{"compound": "zinc blende cobalt(II) oxide", "space_group": "#216", "lab value": "CoO (Fm-3m): volume 9.68 Å³/atom (diffraction)", "method": "r2SCAN", "volume per atom [Å³/atom]": 11.4}
{"compound": "argyrodite-type Ag7TaS6", "space_group": "#7", "method": "r²SCANh", "magnetization M [Bohr magnetons per atom]": 0.00}
{"compound": "(0 4 1)-oriented Mn2FePb3 surface", "space_group": "#65", "method": "r2SCAN", "γ_surf [J/m^2]": 0.80}
{"compound": "CaRuBi", "space_group": "#129", "method": "r2SCAN", "magnetization M [Bohr magnetons per atom]": 0.00}
{"compound": "Ga2MoO6", "space_group": "#60", "method": "G0W0 from r²SCAN", "theoretical fundamental band gap from G₀W₀ [eV]": 3.26}
{"compound": "(1 0 0)-oriented RbGa3 surface", "space_group": "#119", "method": "r²SCAN+rVV10", "electron work function [eV]": 3.15}
{"compound": "Sr6Ge2O", "space_group": "#14", "method": "HSE06", "theoretical Eg^dir [eV]": 0.73}
{"compound": "Cu2ZnSiTe2Se2", "space_group": "C2", "system": "Sb on Se's site", "method": "the study of a defect (r²SCAN, against HSE06's band edges)", "ΔHf of the defect at EF = E_VBM + Eg/2 in its most favorable growth limit [eV]": 1.15}
{"compound": "La16RhSi11", "space_group": "P-4", "system": "(110) surface", "method": "r2SCAN", "electron work function [eV]": 3.08}
{"compound": "Cu2GaAlSe2S2", "space_group": "C2", "method": "DD-RSH-CAM with spin-orbit coupling", "theoretical energy gap [eV]": 2.81}
{"compound": "ordered Mg0.5Zn0.5S", "space_group": "#115", "system": "S_{i} defect", "method": "r²SCAN, against HSE06's band edges", "donor ionisation energy (EC − ED) [eV]": 3.31, "energy of the defect's acceptor level (E_VBM = 0) [eV]": 3.34, "distance of the deepest charge transition level from the closer band edge [eV]": 0.50}
{"compound": "BiZn8Sc15O32", "space_group": "#166", "method": "HSE06", "D_calc [g/cm³]": 4.70, "decomposition energy (negative if stable) [meV atom⁻¹]": 59}
{"compound": "(10-14)-oriented LaAuSb surface", "space_group": "#194", "method": "r2SCAN", "remark": "on (10−14), C next to La, H to Au and La", "dissociation barrier of adsorbed CH4 (r2SCAN) [eV]": 1.21, "r2SCAN activation energy for CH4 dissociation from the gas phase [eV]": 0.929, "E_ads(dissociated CH4, adjacent fragments, r2SCAN) [eV]": 0.55, "DFT-r2SCAN transition-state energy for bond cleavage in CH4 [eV]": 0.93}
{"compound": "Cu24Al7Si", "space_group": "#44", "method": "r2SCAN", "magnetization M [Bohr magnetons per atom]": 0.00}
{"compound": "Li3Ti2V3O10", "space_group": "#2", "method": "HSE06", "maximum on-site magnetic moment [μB]": 1.51, "saturation magnetisation μ_0M_s [T]": 0.00, "energy gain of the FM state over the most stable alternative spin configuration [meV per magnetic atom]": -26}
{"compound": "Sr7ZrSi6O21", "space_group": "#148", "method": "r2SCAN", "shear elastic modulus [GPa]": 43, "tensile modulus [GPa]": 111}